Computed values

Ba₂Lu₂O₅ (P4/mmm, tetragonal), Zr dopant on a Lu site, site fraction 1/8 by r2SCAN+D3(BJ) -> net spin moment of the cell 0.999 μB, largest spin moment on one atom 0.056 μB
Pb4MgSe3S2 (P1) by DFT-HSE06 (remark: doubtful: it includes the strain energy of another functional's geometry) -> energy of mixing from Pb4MgS5 and Pb4MgSe5 in the I4 structure 1.023 meV/atom
AgHS (Aem2, orthorhombic), two-dimensional structure, 1-layer by r2SCAN+D3(BJ) -> energy of formation -0.10 eV/atom
low-temperature orthorhombic La₂NiO₄ by DFT-PBEsol -> density of states within about 0.4 eV of the Fermi level 0.269 states/eV per atom, spin polarisation near the Fermi level -42.55 %, largest spin moment on one atom 0.430 μB; vs measured: ordered moment 1.7 μB (for Ni, roughly, by neutron diffraction)
CaBiO₃ (R3, rhombohedral), Sn dopant on a Bi site (site 1 of 2), site fraction 1/6 by DFT-r2SCAN -> lattice constant a 5.850 Å, lattice constant c 14.77 Å, mean distance from the doped site to its 6 nearest neighbours 2.113 Å, change in volume per atom -1.458 %
ordered Hf₀.₈Zr₀.₂SSe (P3m1, trigonal), I dopant on a Se site (site 4 of 5), site fraction 1/15 by TASK (remark: doubtful: the moment doesn't fit the electron count, so bands are partly filled on this k-mesh) -> net spin moment of the cell 0.768 μB, largest spin moment on one atom 0.155 μB
BaSbH (P1, triclinic), Ge dopant on a Sb site (7-fold site), site fraction 1/12 by DFT-r2SCAN -> net spin moment of the cell 1 μB, largest spin moment on one atom 0.297 μB
CaZnGe (P6₃/mmc, hexagonal) by DFT-HSE06 -> density of states within about 0.2 eV of the Fermi level 0.123 states/eV per atom
CaYSeS(112̄0) surface (R3m, rhombohedral), 9.9 Å thick by DFT-PBEsol -> surface energy 1.03 J/m2
BaSrPdAg₃Ga₄ (I2₁2₁2₁, orthorhombic) by PET-MAD-S 1.6 (machine-learned potential) -> energy of formation -0.42 eV/atom
MoNiP (Pnma, orthorhombic) by PET-OMat-S (machine-learned potential) -> shear modulus (Hill average) 96.90 GPa, Young's modulus (Hill average) 255.0 GPa, Poisson's ratio (Hill average) 0.316, longitudinal speed of sound in a polycrystal 6.573 km/s, transverse speed of sound in a polycrystal 3.410 km/s, elastic Debye temperature 491.9 K
Ti5In2 (C2/m), neutral Ti vacancy (site 2 of 3), 28-atom cell, Ti-rich by WC (remark: doubtful: it includes the strain energy of another functional's geometry) -> defect formation energy 2.12 eV
Pt₃Au (Pmmm, orthorhombic), neutral Au-on-Pt antisite (next to 2 Au and 10 Pt), simulation box of 32 atoms by DFT-HSE06 -> density of states within about 0.4 eV of the Fermi level 0.829 states/eV per atom
ZrTi6Ge4 (R-3m), (0001) surface, 14.0 Å film by vdW-DF2 (remark: doubtful: it includes the strain energy of another functional's geometry) -> surface energy 1.30 J/m2
ZnSeF(100) surface (C2, monoclinic), 10.2 Å thick by r2SCAN+D3(BJ)-ATM -> ionization energy 5.87 eV
ordered Li₂Te₀.₂₅S₀.₇₅ (Pm3̄m, cubic) by PET-OMat-S (machine-learned potential) -> volume 17.3 Å³/atom
Co3Ni (P63/mmc), (10-10) surface, 8.5 Å film by DFT-PBEsol -> calculated band gap 0.00 eV
CsHSe(010) surface (P2₁/m, monoclinic), 11.1 Å thick by DFT-HSE06 -> electron affinity 1.36 eV
BaPt₂In (P6₃/mmc, hexagonal) by DFT-PBEsol -> lowest optical phonon at the zone centre (negative if imaginary) 23.82 cm⁻¹
InAl₂As₃(110) surface (Cmc2₁, orthorhombic), 12.3 Å thick by DFT-HSE06 -> electron affinity 3.59 eV
Ca2YAg (P4mm), (110) surface, 7.7 Å film by DFT-r2SCAN -> calculated band gap 0.00 eV
SrRh₂Ga₂ (P4/nmm, tetragonal) by r2SCAN+SOC -> energy of formation -0.73 eV/atom
MgPtSi (Pnma, orthorhombic), Sb dopant on a Si site, site fraction 1/16 by r2SCAN+D3(BJ)+SOC (remark: doubtful: it includes the strain energy of another functional's geometry) -> substitution energy 0.91 eV
KAuBr₃(100) surface (C2/m, monoclinic), 5.4 Å thick by optB88-vdW (remark: doubtful: it includes the strain energy of another functional's geometry) -> surface energy 0.28 J/m2